According to PET-OMat-S (machine-learned potential), Al1 Ga4 P6 Sc1 (space group #156) has an atomic volume of 21.7 Å³ per atom.

According to TM, Mo4 Ta1 W1 (space group #65) has an atomic volume of 16.0 Å³ per atom.

At the PET-OMAD-S (machine-learned potential) level, Ti2 Zn1 Zr3 (space group #123) shows an atomic volume of 19.1 Å³ per atom.

According to HSEsol, CaFeC (space group P4/nmm) has an atomic volume of 15.7 Å³ per atom.

At the GGA-PBEsol level, Cu1 Ni2 Ru1 (space group #187) ((11-20) in-plane biaxial strain of -0.5%) shows an atomic volume of 11.5 Å³ per atom.

At the GGA-PBEsol level, B4 Ti1 Y1 (space group #51) (superlattice period 2 + 2) shows an atomic volume of 10.1 Å³ per atom.

According to HSE, Ga2 Ge3 La4 Pb3 (space group #5) has an atomic volume of 27.4 Å³ per atom.

According to MACE-MPA-0 (machine-learned potential), α-tin monosulfide (space group #62) ((001) in-plane biaxial strain of -1.5%) has an atomic volume of 25.8 Å³ per atom. As measured, unstrained SnS (Pnma) has a volume of 24.31 Å³/atom (diffraction).

According to GGA-PBEsol, Mg1 Se1 Te3 Zn3 (space group #38) has an atomic volume of 27.8 Å³ per atom.

At the r²SCAN level, Ce2 Fe1 K1 O6 (space group #148) shows an atomic volume of 15.4 Å³ per atom.

According to r²SCAN, Ag1 Pt1 Ti1 (space group #107) has an atomic volume of 16.2 Å³ per atom.

According to GGA-PBEsol, In1 Ti7 (space group #225) has an atomic volume of 17.1 Å³ per atom.

At the rev-vdW-DF2 level, Hf1 In4 Ta1 (space group #123) ((001) in-plane biaxial strain of -1%) shows an atomic volume of 22.3 Å³ per atom.

According to PET-OMat-S (machine-learned potential), Cd4 Mg1 S2 Se3 (space group #44) has an atomic volume of 27.7 Å³ per atom.

At the r²SCAN level, Pt2 Sn1 (space group #139) shows an atomic volume of 19.3 Å³ per atom.

At the rVV10 level, GeBr2 (space group P212121) shows an atomic volume of 30.4 Å³ per atom. Measurements on GeBr2 (P21/c) find a volume of 30.49 Å³/atom (diffraction).